Computed values

cubic barium calcium tungstate by DFT-PBE → shear modulus μ 61 GPa, Young's modulus E 156 GPa
Na2CdS2 (space group Pnma) by r2SCAN+rVV10 → calculated E_gap 1.87 eV
SbPCl10 (space group P4/n) by r2SCAN+D4 → ρ 2.48 g/cc, energy relative to competing phases 6 meV atom⁻¹
Ca2ScAsO6 (space group R-3) by DFT-HSE06 → net magnetization 0.00 Bohr magnetons per atom
RbPbCl3 (space group Im-3) by DFT-r2SCAN → net magnetization 0.00 Bohr magnetons per atom
Ba2HgO2I2 (space group C2/m) by DFT-HSE06 → calculated Eg^dir 4.62 eV
Sr5Al9 (space group R-3m) by DFT-r2SCAN → ρ 3.20 g/cc, energy relative to competing phases 0 meV atom⁻¹, cohesive energy per atom 3.25 eV per atom, density of states at the Fermi level 0.41 per eV per atom
CdBrF (space group Imma) by DFT-r2SCAN → volume 23.1 A^3/atom
marcasite chromium diantimonide by DFT-PBE → volume 23.1 A^3/atom [measured: volume = 22.59 Å³/atom (diffraction)]
ordered ZrI0.5Br1.5 (space group Pm) by r2SCAN+rVV10 → heat of formation -1.36 eV per atom
NiMnSe2 (space group R3m) by DFT-r2SCAN → net magnetization 0.78 Bohr magnetons per atom
I2O3 (diiodine trioxide) (space group C2) by r2SCAN+rVV10 → ρ 5.01 g/cc, cohesive energy per atom 2.31 eV per atom
ReB2-type WB2 (space group P63/mmc), no spin by DFT-PBE → ρ 11.83 g/cc, cohesive energy per atom 7.33 eV per atom, density of states at the Fermi level 0.11 per eV per atom [measured: WB2 (hexagonal): density = 12.75 g/cm³]
ScNi4Al (space group P4/mmm) by DFT-r2SCAN → heat of formation -0.47 eV per atom
ReGaGe (space group I4mm) by DFT-r2SCAN → net magnetization 0.00 Bohr magnetons per atom
Ag2O3 (silver(III) oxide) (space group Fdd2) by r2SCAN+rVV10 → volume 12.2 A^3/atom [measured: volume = 12.36 Å³/atom (diffraction)]
LiCrCl3 (space group Cc) by r2SCAN+rVV10 → energy of the lowest non-ferromagnetic order relative to the ferromagnetic state 6.9 meV per magnetic atom
Cu5Fe3S7 (space group R3) by DFT-r2SCAN → calculated E_gap 0.26 eV
Cd3TeO6 (space group P21/c) by DFT-HSE06 → volume 12.6 A^3/atom
Lu2GaGe2 (space group P4/mbm) by DFT-r2SCAN → heat of formation -0.68 eV per atom
Mg2VO4 (space group Imma) by DFT-r2SCAN → maximum magnetic moment on an individual atom 0.76 Bohr magnetons, magnetization 0.00 T, energy of the lowest non-ferromagnetic order relative to the ferromagnetic state -14 meV per magnetic atom
Cd3Co3Fe2O12 (space group Ia-3d) by r2SCAN+U → volume 11.5 A^3/atom
CsCrO3F (space group P-1) by DFT-r2SCAN → net magnetization 0.00 Bohr magnetons per atom
VF2 (vanadium(II) fluoride) (space group I41/amd) by r2SCAN+U → calculated E_gap 2.93 eV